First-principles data

At the r²SCAN level, AlCuRu2 (space group I-4m2, #119) (on the lattice of Ag2CuAl) shows a resistivity times mean free path, ρλ (in the basal plane) of 10.79 10⁻¹⁶ Ω m² and a resistivity times mean free path, ρλ (along c) of 15.43 10⁻¹⁶ Ω m². At the r²SCAN level, NbTaC (space group P3m1, #156) shows a resistivity times mean free path, ρλ (in the basal plane) of 25.77 10⁻¹⁶ Ω m², a resistivity times mean free path, ρλ (along c) of 21.15 10⁻¹⁶ Ω m², a Poisson's ratio (Hill average) of 0.279, a longitudinal speed of sound in a polycrystal of 6.143 km/s, a transverse speed of sound in a polycrystal of 3.404 km/s and an elastic Debye temperature of 468.8 K. According to LDA, Y2B (space group R-3m) (on the lattice of Y2C) has a resistivity times mean free path, ρλ (in the basal plane) of 9.279 10⁻¹⁶ Ω m² and a resistivity times mean free path, ρλ (along c) of 14.87 10⁻¹⁶ Ω m². According to r²SCAN, B2 AlCo (space group Pm-3m, #221) (+0.75% biaxial strain in the (111) plane) has a resistivity times mean free path, ρλ (in the basal plane) of 19.38 10⁻¹⁶ Ω m², a resistivity times mean free path, ρλ (along c) of 19.44 10⁻¹⁶ Ω m², an energy relative to the unstrained cell of 1.807 meV/atom and a mean in-plane stress, positive in tension of 3.396 GPa. According to AM05, hexagonal VB2 has a resistivity times mean free path, ρλ (in the basal plane) of 7.525 10⁻¹⁶ Ω m² and a resistivity times mean free path, ρλ (along c) of 6.259 10⁻¹⁶ Ω m². According to GGA-PBEsol, SnAg3 (space group P-3m1, #164) has a resistivity times mean free path, ρλ (in the basal plane) of 8.928 10⁻¹⁶ Ω m² and a resistivity times mean free path, ρλ (along c) of 10.90 10⁻¹⁶ Ω m². According to GGA-PBEsol, fluorite-type NiSi2 (-2.25% uniaxial strain along [001], other dimensions held) has a resistivity times mean free path, ρλ (in the basal plane) of 12.77 10⁻¹⁶ Ω m², a resistivity times mean free path, ρλ (along c) of 14.56 10⁻¹⁶ Ω m², an energy relative to the unstrained cell of 4.205 meV/atom and a uniaxial stress, positive in tension of -4.705 GPa. At the GGA-PBEsol level, VTaN (space group P3m1, #156) (on the lattice of TaNbN) shows a resistivity times mean free path, ρλ (in the basal plane) of 11.88 10⁻¹⁶ Ω m² and a resistivity times mean free path, ρλ (along c) of 11.75 10⁻¹⁶ Ω m². According to r²SCAN, Nb2TiN3 (space group P-6m2, #187) has a resistivity times mean free path, ρλ (in the basal plane) of 14.98 10⁻¹⁶ Ω m², a resistivity times mean free path, ρλ (along c) of 115.2 10⁻¹⁶ Ω m², a Poisson's ratio (Hill average) of 0.236, a longitudinal speed of sound in a polycrystal of 8.872 km/s, a transverse speed of sound in a polycrystal of 5.213 km/s and an elastic Debye temperature of 786.1 K. According to GGA-PBEsol, V (space group Im-3m, #229) (+1% uniaxial strain along [001]) has a resistivity times mean free path, ρλ (in the basal plane) of 3.376 10⁻¹⁶ Ω m², a resistivity times mean free path, ρλ (along c) of 3.425 10⁻¹⁶ Ω m², an energy relative to the unstrained cell of 0.549 meV/atom and a uniaxial stress, positive in tension of 1.575 GPa. According to GGA-PBEsol, L12 MgAg3 (space group Pm-3m) (-2.4% biaxial strain in the (001) plane, other dimensions held) has a resistivity times mean free path, ρλ (in the basal plane) of 8.441 10⁻¹⁶ Ω m², a resistivity times mean free path, ρλ (along c) of 8.066 10⁻¹⁶ Ω m² and a mean in-plane stress, positive in tension of -5.594 GPa. According to GGA-PBEsol, W2Ta (space group P-3m1, #164) has a resistivity times mean free path, ρλ (in the basal plane) of 8.629 10⁻¹⁶ Ω m² and a resistivity times mean free path, ρλ (along c) of 8.532 10⁻¹⁶ Ω m². At the revPBE+D3(BJ) level, hcp Li (space group P63/mmc) (+1.5% uniaxial strain along [0001]) shows a resistivity times mean free path, ρλ (in the basal plane) of 8.501 10⁻¹⁶ Ω m² and a resistivity times mean free path, ρλ (along c) of 9.582 10⁻¹⁶ Ω m². At the r²SCAN level, WTaSi (space group P3m1, #156) shows a resistivity times mean free path, ρλ (in the basal plane) of 11.83 10⁻¹⁶ Ω m² and a resistivity times mean free path, ρλ (along c) of 9.654 10⁻¹⁶ Ω m². According to GGA-PBEsol, CoRuAl2 (space group P4/mmm) (1 + 1 superlattice) has a resistivity times mean free path, ρλ (in the basal plane) of 9.364 10⁻¹⁶ Ω m², a resistivity times mean free path, ρλ (along c) of 10.45 10⁻¹⁶ Ω m², a Poisson's ratio (Hill average) of 0.257, a longitudinal speed of sound in a polycrystal of 7.058 km/s, a transverse speed of sound in a polycrystal of 4.036 km/s and an elastic Debye temperature of 578.5 K. According to LDA, Ti (space group Fm-3m) (-0.8% biaxial strain in the (111) plane) has a resistivity times mean free path, ρλ (in the basal plane) of 5.157 10⁻¹⁶ Ω m² and a resistivity times mean free path, ρλ (along c) of 5.006 10⁻¹⁶ Ω m². At the GGA-PBEsol level, SrSi2 (space group R-3m, #166) shows a resistivity times mean free path, ρλ (in the basal plane) of 43.55 10⁻¹⁶ Ω m², a resistivity times mean free path, ρλ (along c) of 39.33 10⁻¹⁶ Ω m², a Poisson's ratio (Hill average) of 0.212, a longitudinal speed of sound in a polycrystal of 5.987 km/s, a transverse speed of sound in a polycrystal of 3.620 km/s and an elastic Debye temperature of 411.6 K. Measurements on SrSi2 (P4332) find a Debye temperature of 380 K (polycrystal, from elastic constants, quoted from Hashimoto et al.). At the GGA-PBEsol level, γ-CuTi shows a resistivity times mean free path, ρλ (in the basal plane) of 9.474 10⁻¹⁶ Ω m² and a resistivity times mean free path, ρλ (along c) of 13.85 10⁻¹⁶ Ω m². At the LDA level, AlB2-type MgB2 (space group P6/mmm, #191) shows a resistivity times mean free path, ρλ (in the basal plane) of 8.158 10⁻¹⁶ Ω m² and a resistivity times mean free path, ρλ (along c) of 10.38 10⁻¹⁶ Ω m². According to r²SCAN, W (-1% biaxial strain in the (001) plane) has a resistivity times mean free path, ρλ (in the basal plane) of 8.734 10⁻¹⁶ Ω m², a resistivity times mean free path, ρλ (along c) of 8.743 10⁻¹⁶ Ω m², an energy relative to the unstrained cell of 5.474 meV/atom and a mean in-plane stress, positive in tension of -5.859 GPa. According to LDA, NbTiC2 (space group P4/mmm, #123) has a resistivity times mean free path, ρλ (in the basal plane) of 9.650 10⁻¹⁶ Ω m² and a resistivity times mean free path, ρλ (along c) of 9.305 10⁻¹⁶ Ω m². At the r²SCAN level, WTiC (space group I-4m2, #119) shows a resistivity times mean free path, ρλ (in the basal plane) of 17.46 10⁻¹⁶ Ω m², a resistivity times mean free path, ρλ (along c) of 15.71 10⁻¹⁶ Ω m², a Poisson's ratio (Hill average) of 0.295, a longitudinal speed of sound in a polycrystal of 5.936 km/s, a transverse speed of sound in a polycrystal of 3.198 km/s and an elastic Debye temperature of 453.8 K. At the GGA-PBEsol level, AlNbN2 (space group P3m1, #156) shows a resistivity times mean free path, ρλ (in the basal plane) of 16.80 10⁻¹⁶ Ω m² and a resistivity times mean free path, ρλ (along c) of 16.12 10⁻¹⁶ Ω m². At the GGA-PBEsol level, Cu (+1.6% biaxial strain in the (001) plane) shows a resistivity times mean free path, ρλ (in the basal plane) of 6.537 10⁻¹⁶ Ω m², a resistivity times mean free path, ρλ (along c) of 6.634 10⁻¹⁶ Ω m² and a mean in-plane stress, positive in tension of 1.648 GPa.